Crystal & Space group & Method & Atomic volume [Å^3/atom] & measured \\
\hline
Ni$_{3}$Fe & I4/mmm, No. 139 & PBEsol & 11 & Ni3Fe (Pm-3m): volume 11.14 Å³/atom (diffraction) \\
Ta$_{2}$VCN$_{2}$ & P3m1, No. 156 & MACE-MPA-0 (machine-learned potential) & 10 & - \\
HfC & P63mc & PET-OMAD-S (machine-learned potential) & 14 & - \\
InGa$_{4}$As$_{3}$Sb$_{2}$ & Cm, No. 8 & PBEsol & 26 & - \\
FeNi2 & I4/mmm & PET-OMat-S (machine-learned potential) & 11 & - \\
InGa2P2As & Imm2 & PBE & 23 & - \\
Zn$_{4}$Se$_{3}$S & P$\bar{4}$3m, No. 215 & Stillinger-Weber (force field) & 22 & - \\
Ta$_{5}$VC$_{6}$ & C2/m, No. 12 & LDA & 10 & - \\
NaCl-type LaSb & - & PBE & 35 & volume 33.93 Å³/atom (diffraction) \\
Tl$_{4}$In$_{3}$GaSe$_{8}$ & P$\bar{4}$2m, No. 111 & PET-OMAD-S (machine-learned potential) & 27 & - \\
Ti$_{2}$CSi & Pmc2$_{1}$, No. 26 & PBEsol & 12 & - \\
Hg2TeO4 & P2/c & MACE-MPA-0+D3(BJ) (machine-learned potential) & 20 & - \\